compound	space group	system	functional	remark	result	experimental value
ordered Ge1.5Si1.5C	Pmm2	-	HSE06 hybrid DFT	without LO-TO splitting	highest optical phonon frequency at Γ 657 cm^-1	-
LiFeZr2O6	R3	-	r2SCAN meta-GGA	-	mean atomic volume 11.5 A^3/atom	-
Y2Zr3Zn2	R3m	on the lattice of La2Zr3Zn2	HISS	doubtful: the average over energy may be far from the value at the Fermi level itself, and can even change the other way	D(E) averaged from about 0.2 eV below to about 0.2 eV above EF 0.503 states/eV per atom	-
CrIn2N3	C2/m	-	r2SCAN meta-GGA	-	mean atomic volume 11.5 A^3/atom	-
W7Ta	P4/mmm	-	SCAN	doubtful: it includes the strain energy of another functional's geometry	ΔHf -0.04 eV/atom	-
Zr2AuC	P63/mmc	-	r2SCAN meta-GGA	-	mean atomic volume 17.0 A^3/atom	-
full-Heusler GaRu2Nb	-	-	DFT-LDA	-	D(E) averaged from about 0.4 eV below to about 0.4 eV above EF 0.138 states/eV per atom	-
CsFr3Br4I4	Amm2	-	PET-MAD-S 1.6 (machine-learned potential)	-	bulk elastic modulus 10 GPa	-
Cs2MnI5Br	I4mm	-	r2SCAN meta-GGA	-	ρ_calc 4.621 g/cm^3; mean nearest-neighbor separation 2.961 Å; lattice parameter along the a axis 8.020 Å; lattice parameter c 11.56 Å; average distance from the Cs site to its 12 nearest neighbors 4.041 Å	-
CdI2-type SiS2	-	-	DFT-LDA	without LO-TO splitting	highest optical phonon frequency at Γ 574 cm^-1	SiS2 (bulk chain structure of edge-sharing tetrahedra, Ibam): highest zone-centre phonon 630 cm⁻¹ (Raman)
chalcostibite CuSbS2	Pnma	-0.5% biaxial strain in the (001) plane	GGA-PBEsol	-	E(ε) − E(0) 0.340 meV per atom; direction-averaged in-plane stress σip (positive for tension) -0.546 GPa	-
Sc2S	P-3m1	+3.6% uniaxial strain along [1-100]	r2SCAN meta-GGA	-	min. optical phonon freq. at Γ (imag. as negative) 176.8 cm^-1	-
ordered In0.25Ga0.75Sb0.25As0.75	Pm	-	GGA-PBEsol	-	G_Hill 31.11 GPa; Hill Young's modulus EH 79.24 GPa; isotropic Poisson ratio (VRH) 0.274; Vickers hardness HV from an empirical formula 4.698 GPa; longitudinal sound velocity vl (polycrystalline) 4.272 km s⁻¹; polycrystalline transverse sound velocity 2.385 km s⁻¹	-
ZnBaGe	P4/nmm	-	HSE06 hybrid DFT	-	theoretical VBM–CBM gap 0.00 eV	-
Ir2CuCr3Zr6	Cmmm	-	SevenNet-0 (machine-learned potential)	-	bulk elastic modulus 183 GPa	-
Au4ZrMg2Ge	P4/mmm	-	HSE06 hybrid DFT	-	mean atomic volume 18.4 A^3/atom	-
ordered GeSe0.5S0.5	Cm	-	r²SCAN+rVV10	-	mean separation ⟨d⟩ between selenium and its 3 closest neighbors 2.543 Å; mean separation ⟨d⟩ between sulfur and its 3 closest neighbors 2.423 Å	-
Ba2H3Br	P-3m1	-	SevenNet-0 (machine-learned potential)	-	mean atomic volume 22.4 A^3/atom	volume 21.56 Å³/atom (diffraction)
Ta2InAl	I-4m2	-	HSE06 hybrid DFT	-	D(E) averaged from about 0.2 eV below to about 0.2 eV above EF 0.457 states/eV per atom; average electron speed at the Fermi level 5.284 10⁵ m/s	-
ZnCu2GeSeS3	Cm	-	r2SCAN meta-GGA	-	mean atomic volume 19.3 A^3/atom	-
BaSr2CaO4	Cmmm	-	GGA-PBEsol	-	static k value 25.0	-
cubic perovskite BaMoO3	Pm-3m	-1% uniaxial strain along [111]	PBEsol+DMFT	-	max. long-lived d moment (PM state) 0.562 μ_B; max. d-shell μ_inst 1.797 μ_B; mass enhancement factor 1.574	-
W2ScCuO8	C2/c	-	HSE06 hybrid DFT	-	mean separation ⟨d⟩ between scandium and its 6 closest neighbors 2.115 Å	-
ordered YScSe1.5S0.5	Pm	(001) plane strained biaxially by -3%	mBEEF	-	mean atomic volume 21.0 A^3/atom	-